We ran DFT-PBE on tetragonal NaTaH6 (P4/nbm) and found that its enthalpy of formation is -0.07 eV per atom.
When monoclinic Li4MgIrO6 (C2) is calculated with DFT-r2SCAN, the net magnetization is 0.00 μB per atom.
When hexagonal Ti5Sn3Si (P6_3/mcm) is calculated with DFT-r2SCAN, the theoretical bandgap is 0.00 eV.
When hexagonal CrBe2C2 (P6_3/mmc) is calculated with DFT-r2SCAN, the enthalpy of formation is -0.06 eV per atom.
We ran DFT-r2SCAN on tetragonal YMnAsO (P4/nmm) and found that its largest atomic magnetic moment is 3.79 μ_B, its magnetic polarization J is 0.00 T and its energy advantage of parallel spin alignment over the best alternative arrangement is -508 meV per magnetic atom.
When cubic CsInI2 (Fm-3m) is calculated with r2SCAN+rVV10, the mean atomic volume is 41.3 A^3/atom.
When orthorhombic Li2CuVO4 (Pmn2_1) is calculated with DFT-r2SCAN, the theoretical bandgap is 1.55 eV.
We ran r2SCAN+U on monoclinic Sr2CrMoO6 (C2/m) and found that its net magnetization is 0.00 μB per atom.
When cubic Li4RuH6 (Im-3m) is calculated with r2SCAN+rVV10, the net magnetization is 0.00 μB per atom.
When monoclinic Mn2CO3Br2 (C2) is calculated with a learned potential, on a structure that the potential relaxed and DFT didn't, the volume after relaxation with a machine-learning interatomic potential instead of DFT is 16.90 A^3/atom, the formation energy from a machine-learning potential on its own relaxed structure without DFT relaxation is -1.602 eV per atom and the MLIP energy above competing phases (MLIP-relaxed structure, no DFT relaxation) is 75 meV atom⁻¹.
We ran r2SCAN+rVV10 on YCu3Te3 (R-3) and found that its net magnetization is 0.00 μB per atom.
We ran DFT-r2SCAN on orthorhombic K2NiAs2 (Cmcm) and found that its mean atomic volume is 26.4 A^3/atom. Experiment gives it a volume of 26.32 Å³/atom (diffraction).
When trigonal LaScTeO6 (P312) is calculated with DFT-HSE06, the mean atomic volume is 14.0 A^3/atom.
We ran DFT-r2SCAN on rhombohedral V2BrCl3 (R-3m) and found that its enthalpy of formation is -1.61 eV per atom.
When rhombohedral lithium zirconium phosphate is calculated with DFT-r2SCAN, the mean atomic volume is 13.8 A^3/atom. As measured, LiZr2(PO4)3 (P21/c) has a volume of 13.55 Å³/atom (diffraction).
We ran DFT-HSE06 on trigonal BaCd(SO4)2 (P-3c1) and found that its mean atomic volume is 15.0 A^3/atom.
We ran DFT-PBE on orthorhombic ScPtAs (Pnma) and found that its net magnetization is 0.00 μB per atom.
When orthorhombic Tl4HgSeS2 (Ibam) is calculated with r2SCAN+rVV10, the shear modulus of elasticity is 9 GPa and the elastic modulus (E) is 25 GPa.
We ran r2SCAN+U on orthorhombic MnMo2O4 (Cmcm) and found that its net magnetization is 0.00 μB per atom.
We ran DFT-r2SCAN on CaAgPb (P-6m2) and found that its incompressibility is 48 GPa.
When Zr6CoTl2 (P-62m) is calculated with DFT-r2SCAN, the shear modulus of elasticity is 49 GPa and the elastic modulus (E) is 127 GPa.
When rhombohedral CsAu3Tl2Sb2 (R-3m) (no spin) is calculated with r2SCAN+rVV10, the shear modulus of elasticity is 5 GPa and the elastic modulus (E) is 15 GPa.
When hexagonal Ba3FeN3 (P6_3/m) is calculated with DFT-r2SCAN, the enthalpy of formation is -0.74 eV per atom.
When tetragonal BaSr2BN3 (P4mm) is calculated with DFT-HSE06, the theoretical bandgap is 1.78 eV.